{"compound": "zinc sulfide", "space_group": "P3m1", "lab value": "ZnS (P63mc): volume 19.81 Å³/atom (diffraction)", "method": "HISS", "volume [Å³ per atom]": 19.6}
{"compound": "Mn6FeInO2", "space_group": "Fm-3m", "system": "-2.4% biaxial strain in the (001) plane", "method": "PBEsol", "volume [Å³ per atom]": 11.7}
{"compound": "Ba3Nb2SnO9", "space_group": "P-3m1", "method": "SevenNet-0 (machine-learned potential)", "volume [Å³ per atom]": 14.6}
{"compound": "NbVNi4", "space_group": "Pmmn", "method": "PET-OMat-S (machine-learned potential)", "volume [Å³ per atom]": 12.3}
{"compound": "Ni3GeS4", "space_group": "Pc", "method": "r2SCAN", "volume [Å³ per atom]": 16.3}
{"compound": "Nb3Mo3PbGe", "space_group": "R3", "system": "+2% uniaxial strain along [0001]", "method": "PET-OMat-S (machine-learned potential)", "volume [Å³ per atom]": 17.4}
{"compound": "MoTa2Se4", "space_group": "C2/m", "method": "PBEsol", "volume [Å³ per atom]": 18.6}
{"compound": "ZrIn6", "space_group": "Fm-3m", "method": "PET-MAD-S 1.6 (machine-learned potential)", "volume [Å³ per atom]": 25.2}
{"compound": "Ti3Cr2C2N3", "space_group": "I4mm", "system": "at 4 GPa", "method": "r2SCAN", "remark": "doubtful", "volume [Å³ per atom]": 9.4}
{"compound": "Hf2CN", "space_group": "C2/m", "method": "PBEsol", "volume [Å³ per atom]": 11.8}
{"compound": "Lu3ZrAs4", "space_group": "Cmmm", "method": "rev-vdW-DF2", "volume [Å³ per atom]": 21.9}
{"compound": "ordered Mg0.5Zn1.5CoSi", "space_group": "P3m1", "method": "r2SCAN", "volume [Å³ per atom]": 13.5}